Simulation summary

| compound | space group | system | measured | functional | remark | result |
|---|---|---|---|---|---|---|
| Al6N5P | P3m1 | - | - | LDA | - | density of states within about 0.4 eV of the Fermi energy 0.083 states/eV per atom |
| Sr3Fe2O5Br2 | I4/mmm | +1.5% biaxial strain in the (001) plane, other dimensions held | unstrained Sr3Fe2O5Br2 (I4/mmm): ordered moment 4.08 μB (for Fe, 4 K, neutron powder diffraction) | PBE+D3(BJ) | not the ground state | density of states within about 0.4 eV of the Fermi energy 0.329 states/eV per atom; electron spin polarization in an energy window around EF -23.69 %; maximum site-projected spin moment 3.074 μB; ΔE vs. the undeformed cell 4.536 meV per atom; half-trace of the in-plane stress tensor (compression negative) 2.828 GPa |
| Li | Im-3m | started as I-43d | - | PBE+D3(BJ) | - | density of states within about 0.4 eV of the Fermi energy 0.477 states/eV per atom |
| GeSiTa | P4mm | on the lattice of WGeSi | - | LDA | - | density of states within about 0.4 eV of the Fermi energy 0.265 states/eV per atom |
| N2ScY | C2/m | on the lattice of ScInN2 | - | PBE | - | density of states within about 0.4 eV of the Fermi energy 0.044 states/eV per atom |
| Al5Au4Ga3 | P-42m | P-42m order with 58% unlike pairs | - | PBE | - | density of states within about 0.4 eV of the Fermi energy 0.332 states/eV per atom; energy difference ΔE with respect to the P-43m ordered configuration 1.943 meV per atom |
| GeMo | P213 | - | - | PBE | - | density of states within about 0.4 eV of the Fermi energy 0.721 states/eV per atom; highest zone-center phonon frequency of the computed cell 296.2 1/cm |
| Ni3RuSi4Ti4 | Pm | - | - | PBEsol | - | density of states within about 0.4 eV of the Fermi energy 0.692 states/eV per atom |
| cubic spinel CuO4Rh2 | - | +0.75% uniaxial strain along [110] | - | AM05 | doubtful | density of states within about 0.4 eV of the Fermi energy 0.655 states/eV per atom; electron spin polarization in an energy window around EF -16.47 % |
| LiCo6P4 | P-6m2 | -3% biaxial strain in the (11-20) plane, other dimensions held | - | PBE | - | density of states within about 0.4 eV of the Fermi energy 0.546 states/eV per atom; half-trace of the in-plane stress tensor (compression negative) -16.30 GPa |
| ZrTa5C6 | P-3m1 | -3% biaxial strain in the (0001) plane, other dimensions held | - | PBEsol | - | density of states within about 0.4 eV of the Fermi energy 0.285 states/eV per atom |
| MoReTe4 | P-3m1 | - | - | rev-vdW-DF2 | doubtful | density of states within about 0.4 eV of the Fermi energy 0.510 states/eV per atom; electron spin polarization in an energy window around EF 11.22 % |
| Hf2N3Ti | P2/m | - | - | rSCAN | - | density of states within about 0.4 eV of the Fermi energy 0.373 states/eV per atom |
| MoReS2Te2 | Imm2 | - | - | PBEsol | - | density of states within about 0.4 eV of the Fermi energy 0.387 states/eV per atom |
| ReTe4W | P21/m | - | - | LDA | - | density of states within about 0.4 eV of the Fermi energy 0.435 states/eV per atom |
| MoSi8W3 | C2/m | at 2 GPa | - | SCAN | - | density of states within about 0.4 eV of the Fermi energy 0.092 states/eV per atom |